Nb₂GeS in Imm2, (010) surface plane, thickness t = 3.5 Å
functional: DFT-PBEsol
average nearest-neighbor distance ⟨dNN⟩: 2.419 Å
film thickness (nucleus to nucleus): 4.968 Å
shortest interatomic distance d_min: 2.381 Å

Ga₂NAs in R3m, Te_As defect, 25% Te-doped
functional: DFT (LDA)
density of electronic states g(E) within roughly 0.4 eV on either side of the Fermi level: 0.167 states/eV per atom

CsCl-type NiAl, (110) surface plane, thickness t = 16.4 Å
functional: DFT-PBE
work function φ: 4.78 eV
lab value: work function 4.8 eV (single crystal, (110) face)

MoWP₂As₂ in Cm, As_W[0] defect, 36-site supercell
functional: DFT-PBEsol
mean radial displacement of the defect's first coordination shell (positive outward): 0.085 Å
largest atomic shift in the host crystal: 0.212 Å

In4Ga3AlN8 in Pm
functional: DFT (LDA)
formation energy: -0.56 eV atom⁻¹

A15 AlV₃
functional: TPSS
maximum local spin moment: 0.288 Bohr magnetons

GaSc₄YN₆ in C2
functional: MACE-MPA-0 (machine-learned potential)
formation energy: -1.53 eV atom⁻¹

NiCoGeSi in Pmn2₁, (010) surface plane, thickness t = 15.8 Å
functional: DFT-PBE
density of electronic states g(E) within roughly 0.2 eV on either side of the Fermi level: 0.644 states/eV per atom

MnP-type IrSi in Pnma
functional: rev-vdW-DF2
density of electronic states g(E) within roughly 0.2 eV on either side of the Fermi level: 0.406 states/eV per atom

HgMgS₂ in P4/mmm
functional: DFT-PBEsol
remark: doubtful: it includes the strain energy of another functional's geometry
formation energy: -0.72 eV atom⁻¹

simple cubic Ge in Pm-3m, (111) surface, 4.6 Å film
functional: WC
remark: doubtful
density of electronic states g(E) within roughly 0.2 eV on either side of the Fermi level: 0.431 states/eV per atom

MoSSe in P6₃mc, two-dimensional structure, 3-layer
functional: PBE0@PBE
remark: doubtful
ionization potential: 4.37 eV

SnGe2Si21 in Cmm2
functional: PET-MAD-S 1.6 (machine-learned potential)
GH: 41.91 GPa
E_Hill: 106.5 GPa
maximum zone-centre vibrational frequency of the computational cell: 506.6 cm-1
GeSi₇–SnSi₇ mixing energy (Cmm2 endmembers as reference): 2.956 meV atom⁻¹
VRH Poisson's ratio: 0.270
theoretical Vickers hardness (Hv, empirical model): 6.329 GPa

C14 zirconium dialuminide in P6₃/mmc
functional: DFT-r2SCAN
density of electronic states g(E) within roughly 0.4 eV on either side of the Fermi level: 0.340 states/eV per atom

CuPt-ordered In₂PAs, (112̄0) surface plane, thickness t = 10.6 Å
functional: revPBE
remark: doubtful: it includes the strain energy of another functional's geometry
E_surf: 0.41 J m-2

Cd₂PCl in P3m1, (112̄0) surface plane, thickness t = 8.6 Å
functional: PBE+D3(BJ)
calculated lowest direct band-gap energy E_dir: 0.941 eV